First-principles data

DFT-PBEsol predicts that CdPbSSe (R3m, no. 160) has a ΔEf of -0.52 eV/atom.

PBE+D3(BJ)+SOC predicts that the (0001) surface of hcp Lu (16.4 Å thick film) has a density of electronic states g(E) within roughly 0.2 eV on either side of the Fermi level of 2.135 states/eV per atom.

DFT-r2SCAN predicts that Pd substituting for Ni (next to 2 Ge, 4 Ni and 4 Si) in PtNi3GeSi3 (Pm) (8.33% Pd) has a density of electronic states g(E) within roughly 0.4 eV on either side of the Fermi level of 0.279 states/eV per atom.

DFT-PBE gives the (11-20) surface of ZrRuN2 (R-3m, no. 166) (10.0 Å thick film) a work function φ of 3.98 eV.

vdW-DF2 gives a sheet of TaS2 (R-3m, no. 166) (3-layer-thick film) a work function φ of 5.49 eV. Measurements on TaS2 (P63/mmc) find a work function of 5.6 eV.

r2SCAN+rVV10 gives Ga substituting for Zn (site 2 of 2) in CdZn2O3 (P21) (1 in 8) (remark: doubtful: it includes the strain energy of another functional's geometry) a substitution energy of -0.67 eV.

DFT-PBE gives Sc2AlN3 (P-3m1) a computed direct band gap of 1.867 eV.

DFT-PBE predicts that the (010) surface of Pb6S5Se (C2/m, no. 12) (6.3 Å thick film) (remark: doubtful: it includes the strain energy of another functional's geometry) has a surface energy per unit area of 0.61 J m⁻².

DFT-PBEsol gives HfZrSi2O8 (Imm2, no. 44) a V/N of 10.2 Å³/atom.

SevenNet-0 (machine-learned potential) gives a neutral Si antisite on the Pb site (SiPb) in PbSiO3 (Pm-3m, no. 221) (40-atom cell, chemical potentials of the pure elements) an energy of formation of 2.21 eV.

DFT-PBE gives a (110) film of NaYAgIn (about 8 Å thick, with Tl for the outermost In) a work function φ of 3.35 eV.

DFT-r2SCAN gives Li substituting for Au (LiAu) in AuSb2 (Pa-3, no. 205) (1 of 8 replaced) a unit-cell parameter a of 6.719 Å, an average distance from the impurity site to the 6 nearest atoms of 2.769 Å and a ΔV_atom/V_atom of -0.765 %.

DFT-PBE predicts that Fe4NiPd3B8 (Cm, no. 8) has an energy relative to the composition-weighted average of FeNiB2 and FePdB2 in their Pmn21 forms of 17.72 meV per atom.

DFT-PBE predicts that a neutral Ti vacancy defect (VTi) (5-fold site) in BaSrTi2O6 (P4mm, no. 99) (30-atom cell, chemical potentials of the pure elements) has an energy of formation of 14.18 eV.

WC predicts that a neutral Ge self-interstitial (Ge_i) in alpha-GeTe (R3m, no. 160) (biaxially strained by -1.6% in the (0001) plane, supercell of 32 atoms, tellurium-rich) (remark: doubtful: it includes the strain energy of another functional's geometry) has an energy of formation of 2.61 eV.

HSE06@PBE predicts that Y2O2Te (I4/mmm) has a computed max. energy gap near EF of 1.722 eV and a computed energy gap between occupied and unoccupied states of 1.722 eV.

DFT-PBE gives the (110) surface of SrB6 (Pm-3m, no. 221) (8.9 Å thick film) a work function φ of 4.82 eV. In the lab, SrB6 (Pm-3m) shows a work function of 2.67 eV (thermionic emitter).

PW91 predicts that the (110) surface of bcc Fe (Im-3m) (8.0 Å film) has a work function φ of 4.84 eV. As measured, it has a work function of 5 eV (single crystal, (110) face, clean surface).

DFT (LDA) gives the (010) surface of AlNbO4 (Pnc2) (6.9 Å film) an ionization potential of 7.73 eV.

MACE-MPA-0 (machine-learned potential) predicts that V2FeCo5N2 (Fmmm, no. 69) has a ΔEf of -0.19 eV/atom.

DFT-PBE gives the (010) surface of BaSrZn2O2S2 (Amm2, no. 38) (7.7 Å thick film) (remark: doubtful: it includes the strain energy of another functional's geometry) a surface energy per unit area of 0.85 J m⁻².

revPBE predicts that Na2VBiO6 (R3, no. 146) has a highest Γ-point phonon frequency of the simulation cell of 687.0 cm^-1.

RPBE gives the (010) surface of Nb2O5 (Pmmn, no. 59) (12.9 Å thick film) (remark: doubtful: it includes the strain energy of another functional's geometry) a surface energy per unit area of 0.30 J m⁻².

DFT-r2SCAN predicts that P substituting for C (PC) (next to 3 Si and 1 Ti) in TiSiC2 (R3m, no. 160) (P doping level: 12.5%) has a unit-cell parameter a of 3.255 Å, a unit-cell parameter c of 16.47 Å, an average distance from the impurity site to the 4 nearest atoms of 2.235 Å and a ΔV_atom/V_atom of 7.410 %.